According to PET-OMat-S (machine-learned potential), Al3As2Sb in No. 119 (ε_biax = -3% in the (001) plane) has a volume of 24.8 Å³/atom.
Experiment gives TaN (P-62m) at ambient pressure a volume of 11.34 Å³/atom (diffraction). At the DFT-HSE06 level, ε-tantalum nitride in No. 189 (at a pressure of 8 GPa) shows a volume of 11.0 Å³/atom.
According to r2SCAN+rVV10, AlGa3P2Sb2 in No. 160 (+1.2% [11-20] uniaxial strain) has a volume of 24.4 Å³/atom.
At the PET-MAD-S 1.6 (machine-learned potential) level, Mo3O12W in No. 8 (at a pressure of 6 GPa) shows a volume of 13.5 Å³/atom.
According to r2SCAN+rVV10, AsGaOZn in No. 29 has a volume of 16.4 Å³/atom.
According to DFT-r2SCAN, CdMgS4Zn2 in No. 111 has a volume of 21.7 Å³/atom.
At the PET-MAD-S 1.6 (machine-learned potential) level, Mg3O4Zn in No. 156 shows a volume of 11.8 Å³/atom.
When unstrained RuAl (Pm-3m) is measured, the volume is 13.39 Å³/atom (diffraction). According to rev-vdW-DF2, B2 RuAl in Pm-3m (-1.5% uniaxial strain along [111]) has a volume of 13.4 Å³/atom.
At the DFT-PBEsol level, magnesium orthovanadate in No. 64 (+2.4% [001] uniaxial strain) shows a volume of 11.2 Å³/atom.
According to PET-OMat-S (machine-learned potential), potassium phosphide in No. 194 (ε_biax = +2.4% in the (0001) plane) has a volume of 37.8 Å³/atom.
At the DFT-HSE06 level, CIn2OZr4 in No. 164 shows a volume of 17.7 Å³/atom.
At the MACE-MPA-0+D3(BJ) (machine-learned potential) level, MgO2V in No. 12 shows a volume of 10.3 Å³/atom.
At the SCAN+rVV10 level, TaPd2Al in P4/mmm shows a volume of 14.7 Å³/atom.
According to DFT-HSE06, Ti2W in No. 12 has a volume of 16.6 Å³/atom.
According to MACE-MPA-0 (machine-learned potential), CaV2O6 in C2/m (remark: doubtful: it relaxed to a cell whose proportions differ from the given one's by over 8%) has a volume of 16.2 Å³/atom.
According to DFT-PBEsol, Hf2IrMn in No. 139 has a volume of 16.1 Å³/atom.